Simulation summary

At the DFT-LDA level, LiNaAsPN4 in I-4 (uniaxially strained by +0.75% along [001]) shows a computed smallest direct gap of 4.129 eV.
According to DFT (r2SCAN), Zn2SiO4 in Fd-3m has a computed smallest direct gap of 3.340 eV. Experiment gives Zn2SiO4 (willemite, R-3) a band gap of 5.4 eV.
According to hybrid DFT (HSE06), MoHfLi2O6 in R3 (-1.6% isotropic strain within the (0001) plane) has a computed smallest direct gap of 4.523 eV.
According to DFT (PBEsol), Sn2MgCd3O8 in Pm has a computed smallest direct gap of 0.927 eV.
According to HSE06@PBE, AlGa3In2P6 in Cm has a computed smallest direct gap of 1.785 eV.
At the vdW-DF2 level, CuSrSb in P63/mmc (+2% isotropic strain within the (0001) plane) (remark: doubtful: the gap is so narrow that the bands may be crossed or inverted) shows a computed smallest direct gap of 0.137 eV.
At the DFT-LDA level, AlNaSSe in R3m (cell parameters taken from AgAlSSe) shows a computed smallest direct gap of 1.005 eV.
At the GW (G₀W₀@PBE) level, cubic perovskite ZrBaO3 shows a computed smallest direct gap of 4.873 eV. In experiments on ZrBaO3 (Pm-3m), the smallest direct gap is 4.86 eV (cubic perovskite, UV-visible transmittance).
According to PBE+D3(BJ), SrK2H2Br2 in P4/mmm (2 GPa) has a computed smallest direct gap of 2.851 eV.
At the B3PW91 level, tetragonal perovskite TiBaO3 shows a computed smallest direct gap of 3.878 eV. As measured, TiBaO3 (P4mm) has a smallest direct gap of 3.05 eV (298 K, optical absorption).
According to HSE06@PBE, 1T-HfS2 in P-3m1 (+0.75% shear strain between [1-100] and [0001]) has a computed smallest direct gap of 2.795 eV.
According to rev-vdW-DF2, MoWSe4 in P-3m1 (cell parameters taken from WMoS4) has a computed smallest direct gap of 1.287 eV. As measured, unstrained MoWSe4 (alloy, P63/mmc) has a smallest direct gap of 1.56 eV (optical absorption at room temperature).